Relaxed structures from a DFT study of interstitial Mn in GeO2 (P3121)

They can include metastable forms and reference structures, such as a clean host or a free molecule. Learned potentials proposed many of the starting structures, and made any amorphous part.

A periodic cell (Ge24MnO48, atomic moments summing to 4.7 μB), relaxed in r2SCAN with forces of up to 0.22 eV/Å left:
73
Lattice="-4.9875 -8.6387 0 -9.9751 0 0 0 0 -11.3487" pbc="T T T"
Ge -11.069 -2.004 -11.263
O -9.248 -4.618 -10.944
O -1.688 -0.411 -10.87
O -6.806 -0.363 -10.795
Mn -10.576 -7.286 -10.612
O -3.979 -4.572 -10.633
O -8.603 -7.159 -10.197
O -13.967 -7.378 -9.963
O -6.306 -2.944 -9.971
O -11.256 -3.021 -9.833
Ge -7.677 -8.495 -9.542
Ge -10.133 -4.344 -9.479
Ge -5.188 -4.196 -9.415
Ge -7.951 -0.025 -9.421
O -11.052 -5.827 -9.02
O -3.787 -1.143 -8.979
O -6.299 -5.478 -8.944
O -8.863 -1.428 -8.935
O -11.776 -8.273 -8.126
O -6.715 -8.149 -8.1
O -9.222 -4.038 -7.991
O -4.295 -3.756 -7.959
Ge -6.13 -6.577 -7.589
Ge -3.585 -2.198 -7.575
Ge -11.105 -6.762 -7.492
Ge -8.601 -2.464 -7.516
O -4.441 -6.781 -7.131
O -6.904 -2.646 -7.098
O -1.926 -2.509 -7.082
O -9.455 -7.059 -6.965
O -11.941 -5.982 -6.166
O -6.97 -5.946 -6.162
O -4.428 -1.54 -6.16
O -9.39 -1.736 -6.119
Ge -3.65 -6.194 -5.671
Ge -6.091 -1.892 -5.722
Ge -1.107 -1.889 -5.65
Ge -8.614 -6.259 -5.62
O -6.85 -0.36 -5.309
O -9.374 -4.734 -5.171
O -1.715 -0.301 -5.197
O -4.157 -4.606 -5.12
O -13.902 -7.388 -4.4
O -11.322 -2.939 -4.253
O -6.266 -2.914 -4.288
O -8.692 -7.237 -4.155
Ge -7.832 -0.047 -3.872
Ge -10.363 -4.333 -3.761
Ge -5.22 -4.224 -3.76
Ge -7.626 -8.573 -3.733
O -6.188 -5.62 -3.3
O -8.869 -1.365 -3.329
O -11.54 -5.538 -3.246
O -3.679 -1.259 -3.234
O -11.703 -8.321 -2.563
O -6.515 -8.247 -2.399
O -9.281 -3.985 -2.403
O -4.304 -3.842 -2.302
Ge -5.65 -6.75 -2.04
Ge -11.487 -6.687 -1.898
Ge -8.663 -2.407 -1.915
O -13.841 -6.854 -1.792
Ge -3.587 -2.31 -1.826
O -6.976 -2.615 -1.438
O -1.953 -2.683 -1.304
O -9.858 -6.955 -1.198
Ge -8.329 -5.967 -0.534
O -9.423 -1.705 -0.487
O -4.495 -1.57 -0.49
O -12.074 -6.164 -0.27
O -5.77 -6.234 -0.347
Ge -3.929 -6.222 -0.012
Ge -6.155 -1.931 -0.041

A periodic cell (Ge24MnO48, charge +2, atomic moments summing to 4.7 μB), relaxed in r2SCAN:
73
Lattice="-4.9875 -8.6387 0 -9.9751 0 0 0 0 -11.3487" pbc="T T T"
O -4.171 -4.714 -10.839
O -9.103 -4.616 -10.837
O -6.84 -0.481 -10.782
O -1.68 -0.387 -10.849
Mn -10.648 -7.471 -10.407
O -13.893 -7.382 -9.97
O -8.631 -7.274 -10.024
O -11.288 -3.064 -9.97
O -6.306 -3.058 -9.959
Ge -5.22 -4.346 -9.451
Ge -10.159 -4.294 -9.444
Ge -7.975 -0.117 -9.406
Ge -2.652 -0.025 -9.437
O -11.045 -5.808 -9.064
O -6.275 -5.676 -8.99
O -3.816 -1.26 -8.978
O -8.943 -1.437 -8.868
O -11.657 -8.227 -8.294
O -4.216 -3.933 -8.066
O -6.697 -8.274 -8.018
O -9.256 -4.026 -7.965
Ge -3.621 -2.349 -7.579
Ge -11.11 -6.726 -7.496
Ge -6.114 -6.683 -7.543
Ge -8.642 -2.464 -7.434
O -4.433 -6.91 -7.067
O -6.93 -2.594 -7.092
O -1.936 -2.549 -7.112
O -9.461 -7.02 -6.992
O -6.967 -5.973 -6.177
O -11.964 -5.929 -6.207
O -4.436 -1.658 -6.176
O -9.44 -1.714 -6.065
Ge -3.655 -6.186 -5.657
Ge -6.107 -1.893 -5.688
Ge -1.175 -1.882 -5.663
Ge -8.618 -6.238 -5.634
O -6.787 -0.316 -5.275
O -9.281 -4.664 -5.202
O -4.239 -4.598 -5.194
O -1.793 -0.304 -5.19
O -13.763 -7.252 -4.258
O -11.353 -2.946 -4.265
O -6.321 -2.919 -4.269
O -8.8 -7.236 -4.183
Ge -12.731 -8.613 -3.824
Ge -7.776 -8.616 -3.77
Ge -10.271 -4.246 -3.803
Ge -5.263 -4.243 -3.797
O -6.262 -5.641 -3.396
O -11.327 -5.56 -3.253
O -8.799 -1.272 -3.283
O -3.827 -1.306 -3.282
O -11.634 -8.272 -2.466
O -6.758 -8.253 -2.366
O -9.256 -3.934 -2.391
O -4.306 -3.917 -2.347
Ge -11.064 -6.696 -1.964
Ge -6.013 -6.706 -2.025
Ge -8.611 -2.366 -1.916
Ge -3.635 -2.358 -1.88
O -4.354 -6.956 -1.492
O -6.942 -2.656 -1.441
O -1.967 -2.635 -1.393
O -9.493 -6.976 -1.159
O -6.753 -5.929 -0.593
O -9.403 -1.721 -0.47
O -4.481 -1.644 -0.48
O -11.892 -6.294 -0.395
Ge -8.379 -6.108 -0.051
Ge -3.67 -6.307 -0.014
Ge -11.082 -1.972 -0.008
Ge -6.133 -2.035 -0.021

A periodic cell (Ge24MnO48, charge +4, atomic moments summing to 2.9 μB), relaxed in r2SCAN with forces of up to 0.21 eV/Å left:
73
Lattice="-4.9875 -8.6387 0 -9.9751 0 0 0 0 -11.3487" pbc="T T T"
Ge -8.36 -6.286 -11.341
Ge -5.91 -2.086 -11.31
O -11.934 -6.579 -11.236
Ge -3.754 -6.397 -11.25
O -8.943 -4.729 -10.785
O -6.772 -0.531 -10.793
O -4.21 -4.829 -10.66
O -1.694 -0.512 -10.733
Ge -8.52 -0.663 -10.279
O -14.162 -7.703 -10.103
Mn -11.018 -7.47 -10.061
O -8.894 -7.509 -10.073
O -11.255 -3.285 -10.104
O -6.314 -3.11 -9.963
Ge -10.016 -4.339 -9.442
Ge -2.821 -0.176 -9.416
Ge -5.338 -4.446 -9.342
O -9.005 -1.776 -9.07
O -10.884 -5.873 -9.005
O -3.945 -1.449 -8.988
O -6.475 -5.727 -8.929
O -11.588 -8.098 -8.498
O -6.926 -8.332 -7.983
O -9.299 -4.088 -7.857
O -4.364 -4.043 -7.933
Ge -6.269 -6.773 -7.507
Ge -8.672 -2.474 -7.455
Ge -3.746 -2.45 -7.519
Ge -11.15 -6.734 -7.382
O -4.571 -6.924 -7.077
O -6.969 -2.555 -7.09
O -2.03 -2.584 -7.129
O -9.555 -7.018 -6.741
O -12.113 -5.826 -6.274
O -9.521 -1.597 -6.195
O -7.005 -6.037 -6.068
O -4.496 -1.639 -6.145
Ge -1.245 -1.799 -5.766
Ge -3.818 -6.081 -5.726
Ge -6.18 -1.822 -5.682
Ge -8.665 -6.067 -5.556
O -6.875 -0.205 -5.415
O -1.89 -0.214 -5.287
O -4.41 -4.51 -5.224
O -9.165 -4.458 -5.098
O -13.81 -7.098 -4.276
O -11.364 -2.768 -4.277
O -6.396 -2.776 -4.205
O -8.848 -7.148 -4.023
Ge -12.723 -8.42 -3.909
Ge -7.67 -8.577 -3.757
Ge -5.347 -4.136 -3.773
Ge -10.241 -3.999 -3.75
O -11.085 -5.479 -3.27
O -6.371 -5.476 -3.235
O -3.831 -1.136 -3.203
O -8.755 -1.028 -3.185
O -11.44 -8.179 -2.696
Ge -10.248 -6.911 -2.73
O -6.579 -8.207 -2.443
O -4.267 -3.841 -2.399
O -9.247 -3.681 -2.321
Ge -5.938 -6.635 -1.987
Ge -3.543 -2.323 -1.93
Ge -8.428 -2.195 -1.937
O -4.239 -6.818 -1.531
O -1.831 -2.556 -1.522
O -6.808 -2.545 -1.403
O -9.351 -7.035 -1.251
O -6.68 -6.173 -0.423
O -4.268 -1.718 -0.408
O -9.326 -1.587 -0.37
Ge -11.113 -2.056 0

A periodic cell (Ge24MnO48, charge +6, atomic moments summing to 1 μB), relaxed in r2SCAN with forces of up to 0.17 eV/Å left:
73
Lattice="-4.9875 -8.6387 0 -9.9751 0 0 0 0 -11.3487" pbc="T T T"
Ge -5.89 -2.121 -11.342
Ge -13.765 -6.627 -11.118
O -11.848 -6.82 -11.029
O -8.815 -4.59 -10.814
O -1.779 -0.466 -10.778
O -6.775 -0.692 -10.684
O -3.999 -5.025 -10.513
Ge -8.486 -0.889 -10.294
O -11.25 -3.268 -10.183
O -9.082 -7.449 -10.142
O -6.22 -3.285 -10.09
O -14.146 -7.94 -9.989
Mn -10.875 -7.173 -9.742
Ge -9.814 -4.01 -9.483
Ge -2.937 -0.198 -9.485
Ge -5.253 -4.529 -9.337
O -10.743 -5.706 -9.058
O -8.976 -2.127 -9.13
O -4.034 -1.485 -9.056
O -6.424 -5.795 -8.986
O -11.495 -8.018 -8.404
O -7.167 -8.28 -8.016
O -4.377 -4.046 -7.886
O -9.273 -4.182 -7.798
Ge -3.733 -2.442 -7.568
Ge -6.355 -6.795 -7.53
Ge -8.688 -2.572 -7.334
O -2.013 -2.5 -7.201
O -6.967 -2.426 -7.113
O -4.686 -7.009 -7.02
Ge -11.313 -7.383 -6.662
O -9.616 -7.02 -6.699
O -12.231 -5.974 -6.277
O -9.539 -1.507 -6.252
O -7.07 -5.936 -6.152
O -4.474 -1.564 -6.209
Ge -1.272 -1.711 -5.809
Ge -3.952 -6.075 -5.719
Ge -6.108 -1.863 -5.688
Ge -8.707 -5.972 -5.598
O -6.783 -0.099 -5.452
O -1.895 -0.117 -5.343
O -4.497 -4.487 -5.224
O -9.168 -4.346 -5.151
O -11.401 -2.692 -4.336
O -13.884 -7.079 -4.24
O -6.403 -2.728 -4.198
O -8.836 -7.072 -4.064
Ge -7.662 -8.513 -3.796
Ge -12.743 -8.312 -3.81
Ge -10.283 -3.925 -3.812
Ge -5.37 -4.117 -3.726
O -11.102 -5.443 -3.404
O -3.847 -1.073 -3.288
O -8.678 -1.046 -3.252
O -6.342 -5.482 -3.169
Ge -10.204 -6.806 -2.789
O -11.379 -8.108 -2.72
O -6.549 -8.215 -2.479
O -4.261 -3.794 -2.401
O -9.286 -3.661 -2.373
Ge -5.892 -6.676 -1.955
Ge -8.418 -2.213 -1.97
Ge -3.56 -2.243 -1.998
O -1.845 -2.493 -1.612
O -4.196 -6.951 -1.441
O -9.239 -6.872 -1.361
O -6.806 -2.574 -1.441
O -4.27 -1.669 -0.463
O -6.627 -6.251 -0.366
O -9.368 -1.614 -0.416
Ge -1.214 -2.012 -0.07
Ge -8.338 -6.155 -0.05

A periodic cell (Ge24MnO48, charge +6, atomic moments summing to 2.8 μB), relaxed in r2SCAN with forces of up to 0.14 eV/Å left:
73
Lattice="-4.9875 -8.6387 0 -9.9751 0 0 0 0 -11.3487" pbc="T T T"
Ge -11.087 -2.06 -11.345
Ge -5.884 -2.083 -11.335
Ge -13.633 -6.463 -11.176
O -11.804 -6.713 -11.094
O -8.977 -4.714 -10.798
O -1.735 -0.506 -10.779
O -6.713 -0.587 -10.712
O -4.059 -4.89 -10.549
Ge -8.458 -0.731 -10.291
O -9.068 -7.549 -10.162
O -14.113 -7.771 -10.081
O -11.269 -3.287 -10.097
O -6.283 -3.202 -10.057
Mn -10.914 -7.397 -9.808
Ge -2.893 -0.224 -9.494
Ge -5.319 -4.485 -9.363
Ge -10.048 -4.369 -9.43
O -9.038 -1.826 -9.101
O -3.997 -1.504 -9.038
O -10.813 -5.937 -8.917
O -6.476 -5.742 -8.944
O -11.562 -8.188 -8.394
O -7.102 -8.308 -8.033
O -9.301 -4.125 -7.855
O -4.397 -4.044 -7.889
Ge -6.356 -6.801 -7.526
Ge -8.719 -2.497 -7.481
Ge -3.745 -2.424 -7.532
O -6.998 -2.502 -7.144
O -2.031 -2.539 -7.136
O -4.671 -6.969 -7.049
Ge -11.326 -7.356 -6.785
O -9.61 -7.105 -6.673
O -12.202 -5.958 -6.258
O -9.523 -1.563 -6.228
O -4.517 -1.571 -6.194
O -7.072 -5.986 -6.123
Ge -1.24 -1.748 -5.758
Ge -3.921 -6.076 -5.732
Ge -6.186 -1.831 -5.748
Ge -8.729 -6.014 -5.604
O -6.846 -0.087 -5.528
O -1.88 -0.154 -5.318
O -4.467 -4.469 -5.232
O -9.213 -4.407 -5.141
O -13.903 -7.077 -4.26
O -11.391 -2.737 -4.29
O -6.413 -2.689 -4.231
O -8.821 -7.081 -4.052
Ge -12.757 -8.332 -3.881
Ge -7.62 -8.486 -3.767
Ge -10.256 -3.965 -3.762
Ge -5.385 -4.059 -3.748
O -11.099 -5.45 -3.291
O -8.7 -1.042 -3.271
O -6.344 -5.406 -3.151
O -3.781 -1.051 -3.217
O -11.385 -8.164 -2.796
Ge -10.211 -6.865 -2.793
O -6.478 -8.151 -2.486
O -4.198 -3.761 -2.471
O -9.225 -3.658 -2.357
Ge -8.402 -2.178 -1.965
Ge -3.473 -2.235 -1.955
Ge -5.884 -6.598 -1.926
O -4.17 -6.765 -1.477
O -6.769 -2.502 -1.456
O -1.772 -2.527 -1.548
O -9.229 -7.016 -1.382
O -6.68 -6.201 -0.363
O -4.228 -1.736 -0.42
O -9.304 -1.581 -0.396
Ge -8.398 -6.232 -0.062

A periodic cell (Ge24MnO48, charge +7), relaxed in r2SCAN with forces of up to 0.19 eV/Å left:
73
Lattice="-4.9875 -8.6387 0 -9.9751 0 0 0 0 -11.3487" pbc="T T T"
Ge -5.948 -1.883 -11.319
O -8.711 -4.615 -11.216
Ge -4.989 -6.874 -10.817
O -6.845 -0.477 -10.772
O -1.563 -0.457 -10.715
O -3.873 -4.875 -10.497
Mn -12.131 -4.892 -10.361
O -11.206 -3.399 -10.324
O -6.27 -3.188 -10.1
O -8.651 -7.274 -10.044
Ge -9.123 -3.452 -9.983
O -14.074 -7.721 -9.583
Ge -2.878 -0.107 -9.5
Ge -7.906 -0.385 -9.383
Ge -5.211 -4.273 -9.266
O -5.895 -5.942 -9.189
O -3.931 -1.443 -9.062
O -11.721 -5.607 -9.048
O -8.748 -1.954 -9.026
O -9.271 -4.275 -8.385
O -6.861 -8.403 -8.084
O -6.973 -0.057 -7.934
O -4.363 -3.918 -7.819
Ge -6.222 -6.875 -7.562
Ge -3.803 -2.257 -7.473
Ge -8.839 -3.059 -7.145
O -2.121 -2.499 -7.091
O -7.105 -2.895 -6.912
O -9.861 -7.204 -6.837
Ge -11.561 -7.601 -6.652
O -4.724 -7.062 -6.695
O -7.288 -5.861 -6.594
O -9.55 -1.688 -6.313
O -4.728 -1.479 -6.194
O -12.268 -6.15 -5.983
Ge -8.854 -6.143 -5.885
Ge -1.271 -1.66 -5.811
Ge -6.334 -1.93 -5.662
O -9.352 -4.41 -5.613
Ge -3.975 -6.077 -5.442
O -1.904 -0.061 -5.388
O -6.995 -0.212 -5.259
O -4.516 -4.457 -5.136
O -11.329 -2.631 -4.321
O -8.783 -7.003 -4.215
O -6.475 -2.698 -4.088
Ge -10.199 -3.914 -4.019
Ge -7.625 -8.432 -3.813
O -13.939 -7.057 -3.846
Ge -12.694 -8.367 -3.589
Ge -5.404 -4.039 -3.649
O -10.983 -5.411 -3.498
O -3.833 -0.956 -3.279
O -6.226 -5.521 -3.143
O -8.734 -0.944 -2.886
Ge -10.081 -6.748 -2.826
O -8.981 -3.763 -2.756
O -6.401 -8.248 -2.566
O -11.275 -8.021 -2.634
O -4.258 -3.716 -2.368
Ge -5.396 -6.827 -2.319
Ge -3.629 -2.137 -1.99
Ge -8.386 -2.365 -1.902
O -1.914 -2.488 -1.64
O -8.942 -6.94 -1.537
O -6.739 -2.576 -1.393
O -4.153 -7.076 -1.052
O -6.433 -6.373 -0.437
O -4.271 -1.596 -0.412
O -9.355 -2.155 -0.289
O -11.663 -5.754 -0.212
Ge -1.162 -1.923 -0.209
Ge -8.212 -6.295 -0.081

A periodic cell (Ge24MnO48, charge +4, net moment 3 μB), relaxed in HSE06 with forces of up to 0.13 eV/Å left:
73
Lattice="-4.9875 -8.6387 0 -9.9751 0 0 0 0 -11.3487" pbc="T T T"
Ge -11.152 -2.051 -11.308
Ge -5.957 -2.08 -11.328
O -11.937 -6.593 -11.197
Ge -3.748 -6.407 -11.229
O -8.946 -4.77 -10.786
O -6.813 -0.55 -10.766
O -1.711 -0.536 -10.686
O -4.195 -4.874 -10.621
Ge -8.558 -0.675 -10.3
O -14.16 -7.724 -10.144
O -8.891 -7.511 -10.126
O -11.208 -3.293 -10.113
Mn -11.052 -7.494 -10.037
O -6.27 -3.119 -10.003
Ge -10.01 -4.366 -9.477
Ge -2.82 -0.121 -9.404
Ge -5.309 -4.416 -9.345
O -10.863 -5.883 -9.013
O -8.993 -1.717 -9.048
O -3.913 -1.378 -8.956
O -6.423 -5.665 -8.881
O -11.576 -8.068 -8.459
O -6.938 -8.234 -8.013
O -4.355 -3.962 -7.974
O -9.33 -4.053 -7.918
Ge -6.252 -6.723 -7.499
Ge -8.711 -2.469 -7.476
Ge -3.754 -2.399 -7.525
Ge -11.131 -6.696 -7.394
O -7.045 -2.591 -7.073
O -2.077 -2.545 -7.094
O -4.595 -6.905 -7.034
O -9.58 -6.982 -6.714
O -12.128 -5.854 -6.311
O -4.565 -1.661 -6.18
O -9.569 -1.635 -6.229
O -7.025 -6.069 -6.066
Ge -3.785 -6.125 -5.708
Ge -6.215 -1.886 -5.704
Ge -1.256 -1.826 -5.749
Ge -8.653 -6.085 -5.554
O -6.906 -0.31 -5.385
O -4.369 -4.58 -5.196
O -1.897 -0.272 -5.246
O -9.151 -4.505 -5.086
O -13.726 -7.139 -4.292
O -11.318 -2.817 -4.302
O -6.347 -2.842 -4.249
O -8.822 -7.168 -4.034
Ge -12.683 -8.461 -3.905
Ge -5.292 -4.152 -3.784
Ge -10.216 -4.028 -3.771
Ge -7.633 -8.58 -3.735
O -11.025 -5.497 -3.292
O -6.291 -5.465 -3.208
O -3.769 -1.112 -3.165
O -8.721 -1.007 -3.139
Ge -10.219 -6.927 -2.775
O -11.392 -8.177 -2.745
O -6.548 -8.157 -2.468
O -4.245 -3.789 -2.43
O -9.281 -3.642 -2.343
Ge -5.928 -6.613 -1.968
Ge -3.56 -2.299 -1.913
Ge -8.474 -2.191 -1.93
O -4.257 -6.778 -1.488
O -1.882 -2.516 -1.456
O -6.887 -2.529 -1.37
O -9.359 -6.983 -1.299
O -6.73 -6.184 -0.454
O -4.347 -1.712 -0.444
O -9.366 -1.589 -0.359
Ge -8.386 -6.297 -0.031

A periodic cell (Ge24MnO48, charge +3, net moment 4 μB), relaxed in HSE06:
73
Lattice="-4.9875 -8.6387 0 -9.9751 0 0 0 0 -11.3487" pbc="T T T"
Ge -3.85 -6.349 -11.344
Ge -8.368 -6.124 -11.236
O -6.76 -0.449 -10.879
O -4.297 -4.79 -10.785
O -8.921 -4.574 -10.754
O -1.76 -0.396 -10.844
Mn -10.667 -7.44 -10.405
O -14.022 -7.521 -10.053
O -11.16 -2.991 -10.022
O -6.254 -2.992 -9.962
O -8.701 -7.327 -9.931
Ge -7.967 -0.137 -9.573
Ge -10.034 -4.158 -9.462
Ge -5.271 -4.319 -9.403
Ge -2.664 -0.087 -9.404
O -10.898 -5.681 -9.145
O -6.332 -5.625 -8.947
O -3.783 -1.312 -8.934
O -8.774 -1.406 -8.826
O -11.528 -7.963 -8.73
O -6.71 -8.245 -8.054
O -4.238 -3.926 -8.068
O -9.225 -3.928 -7.956
Ge -11.057 -6.583 -7.607
Ge -6.175 -6.672 -7.541
Ge -3.61 -2.389 -7.547
Ge -8.573 -2.42 -7.387
O -4.518 -6.894 -7.073
O -1.946 -2.596 -7.086
O -9.516 -6.997 -6.987
O -6.898 -2.567 -7.026
O -12.041 -5.962 -6.374
O -7.045 -6.02 -6.193
O -4.418 -1.696 -6.174
O -9.453 -1.714 -6.086
Ge -3.674 -6.214 -5.716
Ge -1.157 -1.942 -5.671
Ge -8.658 -6.284 -5.614
Ge -6.046 -1.927 -5.634
O -4.232 -4.669 -5.177
O -6.722 -0.371 -5.237
O -1.79 -0.395 -5.2
O -9.334 -4.758 -5.135
O -13.657 -7.256 -4.323
O -11.295 -2.986 -4.281
O -6.24 -2.965 -4.258
O -8.788 -7.322 -4.224
Ge -12.673 -8.603 -3.845
Ge -5.218 -4.287 -3.787
Ge -2.788 -0.045 -3.826
Ge -10.238 -4.244 -3.742
O -6.256 -5.627 -3.373
O -3.801 -1.342 -3.287
O -8.718 -1.23 -3.265
O -11.264 -5.509 -3.083
O -11.625 -8.215 -2.474
O -6.8 -8.264 -2.431
O -9.228 -3.855 -2.384
O -4.258 -3.931 -2.371
Ge -6.087 -6.742 -2.071
Ge -11.215 -6.674 -1.853
Ge -3.605 -2.386 -1.913
Ge -8.59 -2.309 -1.916
O -4.455 -6.933 -1.501
O -6.96 -2.636 -1.403
O -1.96 -2.61 -1.39
O -9.784 -6.954 -0.731
O -6.864 -6.058 -0.632
O -4.453 -1.696 -0.527
O -9.417 -1.648 -0.511
O -12.074 -6.363 -0.314
Ge -6.072 -2.057 -0.056
Ge -1.104 -1.912 -0.055

A periodic cell (Ge24MnO48, charge +2, net moment 5 μB), relaxed in HSE06:
73
Lattice="-4.9875 -8.6387 0 -9.9751 0 0 0 0 -11.3487" pbc="T T T"
O -4.173 -4.772 -10.81
O -9.092 -4.666 -10.808
O -6.828 -0.517 -10.751
O -1.679 -0.44 -10.814
Mn -10.647 -7.472 -10.407
O -8.605 -7.303 -10.056
O -13.855 -7.416 -9.999
O -11.238 -3.092 -9.998
O -6.261 -3.085 -9.994
Ge -5.197 -4.348 -9.452
Ge -10.133 -4.298 -9.447
Ge -7.953 -0.118 -9.41
Ge -2.634 -0.022 -9.438
O -11.008 -5.788 -9.051
O -6.233 -5.65 -8.959
O -3.779 -1.23 -8.952
O -8.903 -1.403 -8.839
O -11.665 -8.174 -8.327
O -4.214 -3.878 -8.102
O -6.701 -8.221 -8.05
O -9.257 -3.973 -7.994
Ge -3.634 -2.325 -7.582
Ge -11.119 -6.705 -7.512
Ge -6.128 -6.662 -7.541
Ge -8.654 -2.442 -7.435
O -6.974 -2.573 -7.061
O -1.982 -2.527 -7.082
O -9.509 -7 -6.969
O -4.482 -6.887 -7.034
O -12.006 -5.962 -6.251
O -7.018 -5.999 -6.207
O -4.484 -1.68 -6.21
O -9.484 -1.744 -6.092
Ge -3.66 -6.206 -5.659
Ge -6.119 -1.914 -5.687
Ge -1.187 -1.908 -5.66
Ge -8.636 -6.26 -5.638
O -9.291 -4.718 -5.173
O -4.23 -4.649 -5.168
O -6.783 -0.367 -5.241
O -1.791 -0.36 -5.161
O -13.711 -7.27 -4.286
O -11.314 -2.979 -4.292
O -6.274 -2.949 -4.299
O -8.758 -7.266 -4.217
Ge -12.703 -8.608 -3.821
Ge -7.751 -8.616 -3.771
Ge -10.25 -4.251 -3.8
Ge -5.234 -4.245 -3.8
O -6.214 -5.618 -3.369
O -8.75 -1.241 -3.252
O -11.276 -5.54 -3.209
O -3.784 -1.276 -3.248
O -11.627 -8.222 -2.489
O -6.754 -8.204 -2.396
O -9.25 -3.881 -2.424
O -4.302 -3.866 -2.377
Ge -6.026 -6.685 -2.024
Ge -11.078 -6.68 -1.948
Ge -8.622 -2.342 -1.917
Ge -3.65 -2.335 -1.877
O -4.4 -6.929 -1.463
O -6.985 -2.626 -1.408
O -2.015 -2.609 -1.356
O -9.534 -6.943 -1.127
O -6.802 -5.947 -0.622
O -9.447 -1.745 -0.5
O -4.525 -1.661 -0.506
O -11.927 -6.316 -0.409
Ge -3.68 -6.332 -0.011
Ge -8.388 -6.128 -0.048
Ge -11.092 -1.993 -0.006
Ge -6.144 -2.049 -0.02

A periodic cell (Ge24MnO48, charge +1, net moment 4 μB), relaxed in HSE06 with forces of up to 0.22 eV/Å left:
73
Lattice="-4.9875 -8.6387 0 -9.9751 0 0 0 0 -11.3487" pbc="T T T"
Ge -3.983 -6.271 -11.285
Ge -11.1 -1.982 -11.274
O -9.395 -4.81 -10.893
O -1.765 -0.439 -10.845
O -6.703 -0.308 -10.76
Mn -10.524 -6.886 -10.696
O -4.024 -4.651 -10.612
O -8.737 -7.264 -10.248
O -13.952 -7.468 -9.986
O -6.255 -2.943 -10.024
O -11.22 -3.005 -9.856
Ge -7.771 -8.55 -9.548
Ge -10.139 -4.286 -9.428
Ge -5.197 -4.186 -9.414
Ge -7.88 -0.045 -9.444
O -10.978 -5.848 -9.011
O -6.298 -5.451 -8.949
O -8.763 -1.436 -8.943
O -3.802 -1.189 -8.942
O -6.832 -8.068 -8.17
O -11.805 -8.238 -8.124
O -9.199 -3.988 -8.013
O -4.286 -3.757 -8
Ge -6.209 -6.552 -7.61
Ge -3.596 -2.23 -7.556
Ge -11.129 -6.785 -7.471
Ge -8.569 -2.434 -7.519
O -4.566 -6.805 -7.097
O -6.912 -2.648 -7.073
O -1.956 -2.529 -7.064
O -9.531 -7.061 -6.885
O -12.034 -5.983 -6.25
O -7.064 -5.939 -6.217
O -9.414 -1.768 -6.159
O -4.447 -1.595 -6.17
Ge -3.706 -6.214 -5.712
Ge -11.076 -1.936 -5.668
Ge -6.085 -1.927 -5.716
Ge -8.641 -6.284 -5.584
O -6.84 -0.416 -5.303
O -1.694 -0.367 -5.216
O -9.406 -4.807 -5.089
O -4.172 -4.649 -5.134
O -13.829 -7.371 -4.409
O -11.266 -2.952 -4.265
O -6.227 -2.94 -4.304
O -8.584 -7.259 -4.147
Ge -7.807 -0.05 -3.908
Ge -7.535 -8.589 -3.759
Ge -5.176 -4.215 -3.78
Ge -10.339 -4.31 -3.706
O -6.098 -5.605 -3.278
O -8.825 -1.323 -3.301
O -3.588 -1.212 -3.196
O -11.497 -5.475 -3.13
O -11.709 -8.276 -2.612
O -6.384 -8.231 -2.485
O -9.255 -3.913 -2.383
O -4.274 -3.791 -2.36
Ge -5.545 -6.762 -2.102
Ge -11.632 -6.693 -1.905
Ge -8.655 -2.343 -1.901
Ge -3.576 -2.292 -1.843
O -13.748 -6.762 -1.748
O -7.005 -2.521 -1.373
O -1.984 -2.678 -1.269
O -9.981 -6.973 -1.108
Ge -8.303 -5.936 -0.564
O -9.471 -1.719 -0.489
O -4.48 -1.588 -0.523
O -5.749 -6.357 -0.407
O -12.07 -6.221 -0.199
Ge -6.113 -1.869 -0.028

A periodic cell (Ge24MnO48, net moment 5 μB), relaxed in HSE06 with forces of up to 0.13 eV/Å left:
73
Lattice="-4.9875 -8.6387 0 -9.9751 0 0 0 0 -11.3487" pbc="T T T"
Ge -11.095 -1.998 -11.277
O -9.277 -4.682 -10.903
O -1.691 -0.443 -10.812
O -6.745 -0.424 -10.729
Mn -10.574 -7.287 -10.577
O -3.924 -4.691 -10.625
O -8.602 -7.205 -10.182
O -13.903 -7.452 -10.031
O -6.223 -3.03 -10.043
O -11.232 -3.028 -9.876
Ge -7.679 -8.51 -9.521
Ge -10.145 -4.324 -9.476
Ge -5.128 -4.261 -9.459
Ge -7.918 -0.049 -9.419
O -11.037 -5.794 -9.005
O -6.267 -5.458 -8.918
O -8.807 -1.421 -8.902
O -3.78 -1.121 -8.94
O -11.782 -8.203 -8.153
O -6.731 -8.106 -8.116
O -9.245 -3.989 -8.019
O -4.268 -3.745 -8.033
Ge -6.164 -6.558 -7.591
Ge -3.635 -2.203 -7.579
Ge -11.127 -6.722 -7.501
Ge -8.62 -2.456 -7.502
O -4.51 -6.77 -7.104
O -1.997 -2.47 -7.06
O -6.96 -2.624 -7.049
O -9.525 -7.03 -6.925
O -12.005 -5.956 -6.23
O -7.038 -5.955 -6.205
O -4.498 -1.589 -6.191
O -9.456 -1.764 -6.146
Ge -3.674 -6.191 -5.7
Ge -6.124 -1.916 -5.689
Ge -1.145 -1.892 -5.663
Ge -8.64 -6.268 -5.62
O -6.843 -0.406 -5.242
O -1.712 -0.333 -5.155
O -9.363 -4.764 -5.14
O -4.197 -4.653 -5.104
O -13.839 -7.375 -4.449
O -11.306 -2.961 -4.299
O -6.254 -2.964 -4.304
O -8.67 -7.261 -4.195
Ge -12.794 -8.624 -3.846
Ge -10.322 -4.287 -3.766
Ge -5.224 -4.247 -3.754
Ge -7.622 -8.565 -3.731
O -8.824 -1.277 -3.277
O -6.196 -5.589 -3.234
O -11.431 -5.498 -3.197
O -3.655 -1.231 -3.221
O -11.674 -8.24 -2.58
O -6.567 -8.196 -2.398
O -9.269 -3.881 -2.436
O -4.295 -3.8 -2.353
Ge -5.702 -6.736 -1.999
Ge -11.338 -6.666 -1.91
Ge -8.664 -2.339 -1.91
Ge -3.599 -2.295 -1.854
O -13.928 -6.885 -1.832
O -7.011 -2.546 -1.406
O -2 -2.644 -1.287
O -9.769 -6.944 -1.194
Ge -8.304 -5.959 -0.476
O -9.471 -1.724 -0.498
O -4.514 -1.597 -0.534
O -12.061 -6.254 -0.345
O -5.737 -6.279 -0.307
Ge -3.911 -6.303 -0.061
Ge -6.132 -1.956 -0.034
